DFT results

Within BLYP+D3(BJ), B2NP [P-6m2] (at 3 GPa) is found to have a computed band gap E_g of 0.50 eV. Within RPBE, NiPd4Ti3Si8 [Pm] (-1.5% uniaxial strain along [100]) is found to have an average DOS within approximately ±0.4 eV of the Fermi level of 0.434 states/eV per atom. In the lab, Ge2N2O (Cmc21) shows a volume of 13.68 Å³/atom (diffraction). Within r2SCAN, Ge2N2O [Cmc2_1] is found to have a V/N of 13.9 Å³ per atom. Within PBE, PdCoFeMn [Amm2] (-1.5% biaxial strain in the (001) plane) is found to have a maximum distance from Mn to its first-shell neighbors of 3.098 Å and a perpendicular strain ε_⊥ along the (001) normal of 1.189 %. MoNbSe3Te [P3m1] was studied in PBE+D3(BJ), where its total density of states (TDOS) at E_F equals 0.889 states/eV per atom. Cu3Al [Pmm2] was studied in PBEsol, where its computed band gap E_g equals 0.00 eV. Within PBEsol, Zn2SrBaO2S2 [Amm2] (-0.75% biaxial strain in the (001) plane) is found to have a maximum distance from O to its first-shell neighbors of 1.972 Å and a perpendicular strain ε_⊥ along the (001) normal of 0.636 %. Within LDA, LiSbO2 [R-3m] (remark: doubtful) is found to have an average electron effective mass of 0.42 mₑ. Fe5Pt2Ni3 [P2/m] was studied in r2SCAN (remark: doubtful: it includes the strain energy of another functional's geometry), where its formation energy equals -0.16 eV per atom. Within PET-OMat-S (machine-learned potential), InAlPAs [R3m] is found to have a V/N of 24.9 Å³ per atom. TiZrPbSrO6 [P4mm] was studied in HSE06, where its computed direct band gap equals 3.819 eV. Within PBEsol, InGaO3 [R3c] (+1.5% uniaxial strain along [0001]) is found to have an a of 5.245 Å, a c-axis lattice parameter of 14.01 Å, a D_calc of 6.944 g/cm³, a mean nearest-neighbor separation of 1.980 Å, a minimum first-shell coordination distance d_min of Ga of 1.946 Å and a maximum distance from Ga to its first-shell neighbors of 2.113 Å. Sn2LaRbO6 [P4/mmm] was studied in PBEsol, where its a equals 4.072 Å, its c-axis lattice parameter equals 8.197 Å, its D_calc equals 6.817 g/cm³ and its mean nearest-neighbor separation equals 2.196 Å. Measurements on In0.5Ga0.5N (alloy, wurtzite, P63mc) find a band gap of 1.75 eV (film, 295 K, optical absorption). Within PBE, GaInN2 [P3m1] is found to have a computed band gap E_g of 0.36 eV. NiAuB [Pmn2_1] was studied in PBEsol, where its formation energy equals 0.13 eV per atom. As measured, Ni (Fm-3m) has a volume of 10.94 Å³/atom (293 K, diffraction). Within PBEsol, face-centered cubic Ni (no spin) is found to have a V/N of 10.3 Å³ per atom. Sn2CdMgO6 [R3] (at 16 GPa) was studied in SevenNet-l3i5 (machine-learned potential), where its V/N equals 11.4 Å³ per atom. Within PBE, Al5PAs3Sb [Imm2] (+1.2% biaxial strain in the (001) plane) is found to have an a of 4.142 Å, a unit-cell edge length b of 4.143 Å, a c-axis lattice parameter of 28.55 Å, a D_calc of 3.474 g/cm³, a mean nearest-neighbor separation of 2.497 Å and a minimum first-shell coordination distance d_min of P of 2.441 Å. TaLaO4 [Cmc2_1] (+3% shear strain between [100] and [010]) was studied in PET-OMAD-S+D3(BJ) (machine-learned potential), where its E_strain equals 1.934 meV/atom and its shear stress σ_s equals 1.492 GPa. half-Heusler SnNiHf [F-43m] was studied in PBEsol (remark: without LO-TO splitting), where its highest phonon wavenumber at q = 0 (without LO–TO splitting) equals 230 1/cm. Pt4GeSi3 [Pm] was studied in PBEsol, where its average distance from the Pt site to its 10 nearest neighbors equals 2.684 Å. PbSn2Si [P3m1] was studied in PET-OMAD-S (machine-learned potential), where its elastic modulus C44 equals 13.60 GPa. When unstrained MnCs2S2 (Ibam) is measured, the volume is 33.54 Å³/atom (diffraction). Within PET-OMat-S+D3(BJ) (machine-learned potential), MnCs2S2 [Ibam] (-1.5% uniaxial strain along [001]) is found to have a V/N of 32.1 Å³ per atom. Within r2SCAN, Al2Ga [P-3m1] is found to have a V/N of 16.4 Å³ per atom. Within PBEsol, CoMnEuAs2 [I-4m2] (+1.2% uniaxial strain along [110]) is found to have an average lateral strain of -0.431 %. PbSn4Ge3 [Pm] (+2.25% shear strain between [010] and [001]) was studied in LAK, where its computed band gap E_g equals 0.00 eV. Within PBEsol, TiZrO4 [P4/nbm] (remark: doubtful) is found to have a direction-averaged hole mass m_h (harmonic mean) of 2.838 mₑ. Within MACE-MPA-0 (machine-learned potential), ZrO2 [P4_2/nmc] (-1.2% uniaxial strain along [001]) is found to have an E_strain of 1.445 meV/atom and a uniaxial tensile stress (negative in compression) of -3.349 GPa. Fe2AsBr [P-6m2] (spins ferromagnetic) was studied in revTPSS, where its average DOS within approximately ±0.4 eV of the Fermi level equals 0.967 states/eV per atom, its spin polarisation near the Fermi level equals -40.90 % and its largest on-site spin moment equals 1.970 μB. When unstrained FeVO3 (phase not stated) is measured, the saturation moment per atom is 0.03 μB (4.2 K, at 11 kG, weak net moment, vibrating coil magnetometer). FeVO3 [R3c] (+3% biaxial strain in the (0001) plane, other dimensions held) was studied in PBEsol (remark: doubtful), where its net spin moment equals 0.60 μB/atom. Within PBEsol, a free-standing 2D crystal of BiSbN2F2 (on the lattice of BiAsN2F2) is found to have a CBM depth below vacuum of 4.54 eV. Within PBE, PbLi2NP [P4/mmm] is found to have a wavenumber of the lowest-lying optical phonon at the Brillouin zone centre (negative if imaginary) of -58.02 1/cm.